Simulation summary

formula  symmetry  experiment  method  remark  computed bandgap [eV]
Ag4O3  I41/amd  -  HSE06  -  1.16
BaZnSbF  P4/nmm  -  HSE06  without spin-orbit coupling  0.13
SrMn2P2 (strontium manganese phosphide)  I4/mmm  -  r2SCANh  -  1.17
LaCuSe2 (lanthanum copper selenide)  P2_1/c  -  DD-RSH-CAM with spin-orbit coupling  -  1.83
Cd2ZnTe3 (cadmium zinc telluride)  Cc  -  G0W0 with spin-orbit coupling  -  1.72
Cd3Ni3Sb4O16  P2_1/c  -  r2SCAN+U  -  1.16
ordered Mg0.5Cd0.5Se0.5S0.5  Pca2_1  -  G0W0 with spin-orbit coupling  -  3.21
K2Zn3S4 (potassium zinc sulfide)  Ibam  K2Zn3S4 (P2/c): band gap = 3.7 eV (powder, diffuse reflectance)  HSE06  -  3.77
lithium metagermanate  Cmc2_1  optical gap = 6.0 eV  HSEsol  -  5.73
yttrium disulfide  Immm  -  r²SCAN  -  1.65
Tb5Ru2Te2 (terbium ruthenium telluride)  Cmcm  -  r²SCAN  4f levels left out  0.00
Cu2HgSiTe3S  Cm  -  HSE06  -  0.89
koutekite (Cu5As2)  -  -  r2SCAN+rVV10  -  0.00
dirubidium pentasulfide  P2_12_12_1  -  HSE06  -  2.73
CaBi4O9 (calcium bismuth oxide)  P2/c  -  HSE06  -  2.16
Y3GaS6 (yttrium gallium sulfide)  Cmc2_1  band gap = 2.88 eV (powder, optical absorption edge)  HSE06  -  3.09
Li2SnTeO6  Pnn2  band gap = 4.0 eV  HSE06  -  4.28
ordered ZnTe0.5S0.5  I-42d  ZnTe0.5S0.5 (alloy): band gap = 2.36 eV  G0W0 with spin-orbit coupling  -  2.75
ordered ZnGeSb0.5As1.5  C2  -  HSE06  -  0.72
NbO(PO4)  P4/n  -  an optimally tuned hybrid with spin-orbit coupling  -  5.72
Zr3TiO8  I-42m  -  HSE06  -  5.13
Mn2ScO6 (manganese scandium oxide)  P4_2/mnm  -  HSE06  -  0.25
Cu2CdSiTe2S2  C2  -  HSE06  -  1.62
ordered Cd0.2Zn0.8Se  I-4m2  Cd0.2Zn0.8Se (alloy, zincblende, F-43m): band gap = 2.37 eV (film, 300 K, spectroscopic ellipsometry)  DD-RSH-CAM with spin-orbit coupling  -  2.62